Simulation summary

crystal & space group & system & method & remark & result & experiment \\
\hline
V2Ru3Zn & P4/mmm, no. 123 & - & HSE12 & - & shear modulus (Hill average) 137.0 GPa; Young's modulus (Hill average) 348.2 GPa; elastic constant C11 458.7 GPa; elastic constant C12 196.6 GPa; elastic constant C13 153.2 GPa; elastic constant C33 376.1 GPa & - \\
KBiNb2O6 & P4mm, no. 99 & - & r²SCAN & - & lowest optical phonon at the zone centre (negative if imaginary) 41.61 cm⁻¹ & - \\
ordered TiGe0.5Si1.5 & P4/mmm, no. 123 & - & r²SCAN & - & density of states within about 0.4 eV of the Fermi level 0.704 states/eV per atom & - \\
magnesium telluride & F-43m, no. 216 & - & PBEsol & - & volume 33.4 Å³/atom & MgTe (P63mc): volume = 32.42 Å³/atom (diffraction) \\
Au2AlBSe4 & I-4, no. 82 & - & r²SCAN & doubtful & hole mass (harmonic mean over directions) 0.713 m_e & - \\
KLiNb2O6 & R3m, no. 160 & - & r²SCAN & - & volume 12.7 Å³/atom & - \\
MnPt2Ga & Fm-3m & - & HSEsol & - & volume 14.6 Å³/atom & - \\
molybdenum disilicide & P4/mmm, no. 123 & - & SevenNet-l3i5 (machine-learned potential) & - & volume 15.7 Å³/atom & MoSi2 (I4/mmm): volume = 13.42 Å³/atom (diffraction) \\
ordered Hf0.75Zr0.25O2 & P-4m2, no. 115 & - & PET-MAD-S 1.6+D3(BJ) (machine-learned potential) & - & volume 11.1 Å³/atom & - \\
Ta3Mo5 & P4mm, no. 99 & - & PBEsol & - & volume 16.1 Å³/atom & - \\
Ga5AlP4Sb2 & Pmm2, no. 25 & -0.75% biaxial strain in the (001) plane & MACE-MPA-0 (machine-learned potential) & without LO-TO splitting & highest zone-center phonon frequency 398 cm-1 & - \\
ZnPbBi2 & I-42d, no. 122 & - & HSE06 & - & density of states within about 0.2 eV of the Fermi level 0.102 states/eV per atom & - \\